Simulation summary

InAu2Bi (Pmma) was studied in PET-OMat-S (machine-learned potential), where its volume per atom equals 25.1 Å³ per atom. MnP-type zirconium monotelluride (P = 3 GPa) was studied in PBEsol, where its volume per atom equals 23.1 Å³ per atom. In the lab, ZrTe (Pnma) at ambient pressure shows a volume of 24.20 Å³/atom (293 K, diffraction). Au6In5 (C2/m) was studied in TM (remark: doubtful: it relaxed to a cell whose proportions differ from the given one's by over 8%), where its volume per atom equals 20.1 Å³ per atom. Within PET-OMAD-S (machine-learned potential), PtRhNiAl3 (P4mm) is found to have a volume per atom of 13.1 Å³ per atom. Within PET-OMat-S+D3(BJ) (machine-learned potential), ZrTi2Pt3Si3 (P3m1) ((0001) biaxial strain, ε = -1%) is found to have a volume per atom of 17.0 Å³ per atom. La2Cu2Au3 (C2/m) (at 2 GPa) was studied in SG4, where its volume per atom equals 19.7 Å³ per atom. Within PBEsol, B2 barium monosulfide (P = 3 GPa) is found to have a volume per atom of 25.6 Å³ per atom. Measurements on BaS (Fm-3m) at ambient pressure find a volume of 32.58 Å³/atom (diffraction). Within r2SCAN, Ta4AlGa (Cmmm) is found to have a volume per atom of 17.2 Å³ per atom. MgCdSe2 (P-4m2) was studied in MACE-MPA-0 (machine-learned potential), where its volume per atom equals 28.7 Å³ per atom. Pb2CdBr6 (P-31m) (-1.5% [11-20] uniaxial strain) was studied in r2SCAN+rVV10, where its volume per atom equals 33.2 Å³ per atom. silver indium disulfide (P3m1) was studied in PET-OMAD-S (machine-learned potential), where its volume per atom equals 24.2 Å³ per atom. As measured, AgInS2 (R-3m) has a volume of 19.76 Å³/atom (diffraction). CaTi2In4 (I4/mmm) was studied in HISS, where its volume per atom equals 22.0 Å³ per atom. Within PBEsol, Cd4HgO5 (C2/m) (+1.2% biaxial strain in the (001) plane) is found to have a volume per atom of 13.4 Å³ per atom. Within HSEsol, Co2NiGe (P4/mmm) (remark: doubtful) is found to have a volume per atom of 11.7 Å³ per atom. Pb5Sn2Se2Te5 (R3m) (P = 2 GPa) was studied in PBEsol, where its volume per atom equals 30.1 Å³ per atom. Within r2SCAN, RaHg2P2 (P-3m1) is found to have a volume per atom of 27.0 Å³ per atom. Within PBEsol, Pb3Sn3S4Se2 (P3m1) (-2% [11-20] uniaxial strain) is found to have a volume per atom of 25.3 Å³ per atom. Within PET-OMat-S+D3(BJ) (machine-learned potential), C3H3BrN2O3 (P21/m) is found to have a volume per atom of 12.3 Å³ per atom. KZn4Bi3 (P4/mmm) was studied in r2SCAN, where its volume per atom equals 28.1 Å³ per atom. NaScTe2 (R-3m) was studied in PBEsol, where its volume per atom equals 28.0 Å³ per atom. HfNbCoGe2 (C2/m) (+1% biaxial strain in the (001) plane) was studied in PBEsol, where its volume per atom equals 15.5 Å³ per atom. Within PBEsol, YTe (P-6m2) is found to have a volume per atom of 28.3 Å³ per atom. When YTe (Fm-3m) is measured, the volume is 28.57 Å³/atom (diffraction). La2PdZnO6 (R-3) was studied in ωB97X, where its volume per atom equals 12.6 Å³ per atom. D019 Ti3In (P63/mmc) ((0001) biaxial strain, ε = -1%) was studied in r2SCAN, where its volume per atom equals 17.7 Å³ per atom. TiTa5Ge3 (R3) was studied in r2SCAN, where its volume per atom equals 17.9 Å³ per atom. CCl3F3Si (C2/m) (+2.4% [100] uniaxial strain) was studied in HSE06+D3, where its volume per atom equals 22.3 Å³ per atom. In the lab, unstrained CCl3F3Si (C2/m) shows a volume of 21.24 Å³/atom (diffraction). IrNiCoCu (P3m1) was studied in SevenNet-l3i5 (machine-learned potential), where its volume per atom equals 12.3 Å³ per atom. Within PBEsol, Nb3Si (I-4) is found to have a volume per atom of 16.6 Å³ per atom. Experimentally, Nb3Si (Pm-3m) has a volume of 18.79 Å³/atom (diffraction). Within rev-vdW-DF2, Sc2Te (P-3m1) is found to have a volume per atom of 25.7 Å³ per atom. Within PBEsol, MgLa2FeO6 (C2/m) (at 6 GPa) is found to have a volume per atom of 10.9 Å³ per atom. C10H6S2 (P-1) was studied in r2SCAN+D3(BJ), where its volume per atom equals 11.1 Å³ per atom. In the lab, it shows a volume of 11.80 Å³/atom (298 K, diffraction). TaPdTe4 (Cm) was studied in rev-vdW-DF2, where its volume per atom equals 26.1 Å³ per atom.